DFT results

YGa2AlN4 (Pm), +1.6% uniaxial strain along [100], other dimensions held by DFT-PBEsol → calculated band gap 1.31 eV
Zr6TiN7 (R-3m), +0.5% biaxial strain in the (0001) plane by DFT-r2SCAN → calculated band gap 0.00 eV
chalcopyrite AlCuSe2, lattice parameters set to CuGaSe2 values by PBEsol+D3(BJ) → calculated band gap 0.68 eV; vs expt.: unstrained AlCuSe2 (I-42d): band gap = 2.6 eV
ordered MgGe0.5Si0.5N2 (I-4, No. 82) by GW (G0W0 from PBE) → calculated band gap 4.83 eV
Co (I-43m, No. 217) by DFT (LDA) → calculated band gap 0.00 eV; vs expt.: Co (P63/mmc): band gap = 0 eV (a metal, no gap)
CoWHfSi2 (I-4m2, No. 119), (001)-plane biaxial strain: +3%, cell clamped out of plane by DFT-PBEsol → calculated band gap 0.00 eV
scacchite (MnCl2) by rVV10 (remark: not the ground state) → calculated band gap 1.50 eV
CaSrPCl (P4/mmm, No. 123) by WC (remark: doubtful: so small a gap may close between the k-points) → calculated band gap 0.07 eV
ordered Cd0.75Zn0.25Te (P3m1, No. 156) by PBE0@PBE → calculated band gap 2.24 eV
2H-AlCuO2 by GW (G0W0 from PBE) → calculated band gap 3.02 eV
AlBN2 (P-6m2), at 2 GPa by GW (G0W0 from LDA) → calculated band gap 3.63 eV
ordered In0.5Ga0.5N (Cm, No. 8) by DFT-r2SCAN → calculated band gap 0.81 eV; vs expt.: In0.5Ga0.5N (alloy, wurtzite, P63mc): band gap = 1.75 eV (film, 295 K, optical absorption)
high quartz (SiO2), under an applied pressure of 4 GPa by DFT-r2SCAN → calculated band gap 6.38 eV; vs expt.: SiO2 (phase not stated) at ambient pressure: band gap = 9.0 eV (indirect)
InGa2Sb3 (I-4m2) by DFT-PBE → calculated band gap 0.00 eV
MnCoLi6N4 (I222, No. 23), -0.75% biaxial strain parallel to (001) by DFT-PBEsol (remark: doubtful) → calculated band gap 0.00 eV
ilmenite-type SnMgO3 by DFT-PBEsol → calculated band gap 2.71 eV; vs expt.: SnMgO3 (phase not stated): optical gap = 3.38 eV (film, direct allowed, spray-deposited from 1:1 Mg:Sn solution, annealed at 500 C, Tauc plot)
ordered Sn0.2Si0.8 (C2, No. 5) by DFT-PBEsol → calculated band gap 0.43 eV
4H-ZnS (P63mc), started as P63mc (form 2) by DFT-PBE → calculated band gap 2.05 eV; vs expt.: band gap = 3.85 eV (4H)
YCr2B6 (Immm) by DFT-PBEsol → calculated band gap 0.00 eV
ordered Cd0.75Hg0.25S (P-43m, No. 215) by HSE06@PBE → calculated band gap 1.60 eV
ordered ScIn0.5Ga0.5O3 (Cm, No. 8) by DFT-r2SCAN → calculated band gap 3.40 eV
SnSiO4 (Pnc2) by GW (G0W0 from PBE) → calculated band gap 4.34 eV
Y2O3 (P21/m) by r2SCAN+rVV10 → calculated band gap 3.31 eV; vs expt.: Y2O3 (Ia-3): band gap = 5.6 eV (approximate)
Sn2SO5 (C2/m, No. 12) by SCAN → calculated band gap 2.76 eV